DFT results

Calculations on half-Heusler ScPtSb with TASK yield a computed band gap of 0.86 eV.
Calculations on Cr₄Ru [I4/m] (-2% (001) biaxial strain) with hybrid DFT (HSE06) yield a computed band gap of 0.00 eV.
With r2SCAN+D3(BJ), we obtain for VF2Cl2 [P2/c] a computed band gap of 0.40 eV.
With HSE12s, we obtain for SrCr₂Sb₂ [P3̄m1] a computed band gap of 0.00 eV.
Calculations on InGaAlP₃ [P3m1] with r2SCAN+D3(BJ) yield a computed band gap of 1.59 eV.
With DFT (r2SCAN), we obtain for ZnIn₄N₄S [R3m] (+2% equibiaxial strain in (0001), other strain components zero) a computed band gap of 0.00 eV.
With hybrid DFT (HSE06), we obtain for K₂HOCl [P2₁/m] (+1% uniaxial deformation along [001]) a computed band gap of 5.49 eV.
Calculations on Al2Se3 [I41md] with HISS yield a computed band gap of 3.93 eV. In experiments on Al2Se3 (defect wurtzite, P63mc), the band gap is 3.1 eV (300 K).
With N12-SX, we obtain for KSnH [Ama2] (-2% biaxial strain in the (001) plane) a computed band gap of 0.92 eV.
Calculations on Y₄AgZn [P4/mmm] with rSCAN yield a computed band gap of 0.00 eV.
With hybrid DFT (HSE06), we obtain for Ba2SnPbO6 [C2/m] (-2% uniaxial strain along [100]) a computed band gap of 1.51 eV.
With LAK, we obtain for Ag₃ZnAl₆ [P3̄m1] a computed band gap of 0.00 eV.
Calculations on RuPdNi2 [P4/mmm] with HISS yield a computed band gap of 0.00 eV.
Calculations on Ni₂InAuSn₂ [P4̄m2] with hybrid DFT (HSE06) yield a computed band gap of 0.00 eV.
With hybrid DFT (HSE06), we obtain for half-Heusler ZrRhSb (+1.5% equibiaxial strain in (110), other strain components zero) a computed band gap of 1.43 eV.
With hybrid DFT (HSE06), we obtain for MgZr₂Rh [P4mm] (P = 6 GPa) a computed band gap of 0.00 eV.
With hybrid DFT (HSE06), we obtain for Rb₃TaSe₂Po₂ [Fmm2] a computed band gap of 2.12 eV.
Calculations on Hf₂GeS₄Se₂ [Cm] with DD-r2SCANH+SOC yield a computed band gap of 1.04 eV.
Calculations on VMnCd [I4mm] with SCAN+rVV10 yield a computed band gap of 0.00 eV.
Calculations on Tl3AsSe3 [R3m] with hybrid DFT (HSE06) yield a computed band gap of 0.84 eV. Experimentally, it has a band gap of 1.3 eV.
Calculations on titanium disulfide (TiS₂) [P4₂/mnm] (P = 4 GPa) with DFT (r2SCAN) yield a computed band gap of 0.00 eV. Measurements on TiS2 (P-3m1) find a band gap of 0.3 eV (give or take 0.1, an indirect gap, at an unstated temperature, by angle-resolved photoemission, on a nearly stoichiometric sample).
With DFT (r2SCAN), we obtain for gallium monoxide (GaO) [Imm2] (+0.5% uniaxial deformation along [010]) a computed band gap of 2.09 eV.
Calculations on Be₃Zn₃S₅Se [P3m1] (-2% (0001) biaxial strain) with B1WC yield a computed band gap of 2.76 eV.
With DFT (r2SCAN), we obtain for Ti2VPd3Ge3 [Amm2] (remark: not the ground state; doubtful) a computed band gap of 0.00 eV.